Simulation summary

| Crystal | Symmetry | Case | experiment | Theory | Remark | Result |
|---|---|---|---|---|---|---|
| NaCl2F | P4/mmm, no. 123 | - | - | HSE06 | - | calculated smallest direct gap 3.224 eV |
| rock-salt ZnO | - | ε_biax = +1.5% in the (110) plane | unstrained ZnO (wurtzite, P63mc): band gap 3.37 eV | AM05 | - | calculated smallest direct gap 2.112 eV |
| baddeleyite TiO2 | - | - | TiO2 (anatase, I41/amd): smallest direct gap 3.98 eV (experiment quoted from earlier work) | HSE06 | - | calculated smallest direct gap 3.920 eV |
| C2ClNO | P-1, no. 2 | under 6 GPa pressure | - | r²SCAN+D3(BJ) | - | calculated smallest direct gap 2.977 eV |
| Pb3Sc4O9 | R-3, no. 148 | in the unit cell of Ba3Sc4O9 | - | HSE06 | - | calculated smallest direct gap 3.428 eV |
| Zn3STe2 | Imm2 | - | - | r2SCAN | - | calculated smallest direct gap 1.566 eV |
| ScAl3N4 | P3m1 | -3% biaxial strain in the (0001) plane, other dimensions held | - | HSE06 | - | calculated smallest direct gap 4.152 eV |
| Bi3S3O2 | I4/mmm | +1.5% uniaxial strain along [100] | - | rVV10 | - | calculated smallest direct gap 0.259 eV |
| GaGe2Sb | I-42d, no. 122 | under 3 GPa pressure | - | HSE06 | - | calculated smallest direct gap 0.620 eV |
| TeSe2 | R-3m, no. 166 | - | - | r²SCANh | doubtful | calculated smallest direct gap 0.553 eV |
| Cs4BiAsSb4 | Fmm2, no. 42 | in the unit cell of Fr4BiAsSb4 | - | TPSSh | - | calculated smallest direct gap 0.913 eV |
| Mg2GeSiP4 | I-4, no. 82 | - | - | evGW@r²SCAN | - | calculated smallest direct gap 2.369 eV |
| Cs2NaNbSe4 | I-42m, no. 121 | - | - | HSE06 | - | calculated smallest direct gap 2.616 eV |
| YSc2GaN4 | R3m, no. 160 | - | - | PBEsol | - | calculated smallest direct gap 1.401 eV |
| monoclinic Ga2S3 | Cc, no. 9 | (001) plane strained biaxially by +2.4%, remaining dimensions unchanged | unstrained Ga2S3 (Cc): band gap 2.8 eV | DD-RSH-CAM | - | calculated smallest direct gap 3.506 eV |
| ScIn2AlN4 | Cmmm, no. 65 | under 6 GPa pressure | - | RS-DDH | - | calculated smallest direct gap 2.219 eV |
| CdZn5S4Se2 | P3m1 | - | - | r2SCAN | - | calculated smallest direct gap 1.916 eV |
| CsNa2Bi | Pmmn, no. 59 | ε_[010] = -0.5%, uniaxial | - | HSE12s | - | calculated smallest direct gap 0.465 eV |
| Mg2Si2P3Sb | C2, no. 5 | - | - | r2SCAN | - | calculated smallest direct gap 1.288 eV |
| V2S5 | P21/m | +0.5% biaxial strain in the (001) plane | - | TPSSh | - | calculated smallest direct gap 0.372 eV |
| In3Ga2AlSb6 | P3m1, no. 156 | - | - | HSE06 | - | calculated smallest direct gap 0.266 eV |
| GeSi4 | C2/m, no. 12 | - | - | OFR2 | - | calculated smallest direct gap 1.012 eV |
| Mg3Te2S | Cc | at 1 GPa | - | HISS | - | calculated smallest direct gap 3.662 eV |
| BeAg2GeS4 | I-4, no. 82 | - | - | LDA | - | calculated smallest direct gap 1.313 eV |
| Ag3PS4 | I-42m | - | Ag3PS4 (Pmn21): band gap 2.43 eV (powder, diffuse reflectance) | HSE06 | - | calculated smallest direct gap 2.459 eV |
| AlB2P2As | I-4m2, no. 119 | ε_biax = +1% in the (001) plane | - | GW (G0W0 from r²SCAN) | - | calculated smallest direct gap 1.553 eV |
| SrLa2Se2F4 | I4/mmm | on the lattice of SrLa2S2F4 | - | HSE06 | - | calculated smallest direct gap 2.095 eV |
| GeIBr2 | C2/m, no. 12 | under 4 GPa pressure | - | RS-DDH | - | calculated smallest direct gap 3.611 eV |
| Sc3In3Al2N8 | P2/m, no. 10 | - | - | CAM-B3LYP | - | calculated smallest direct gap 6.303 eV |
| BS | R3m, no. 160 | - | - | DD-r²SCANH | - | calculated smallest direct gap 4.565 eV |
| InGa3NP2As | Pmm2 | - | - | evGW0@r²SCAN | - | calculated smallest direct gap 0.699 eV |
| CsLaTe2 | R3m, no. 160 | ε_[11-20] = -2.4%, uniaxial | - | HSE06 | - | calculated smallest direct gap 2.677 eV; energy relative to the unstrained cell 2.759 meV/atom; uniaxial stress, positive in tension -0.845 GPa |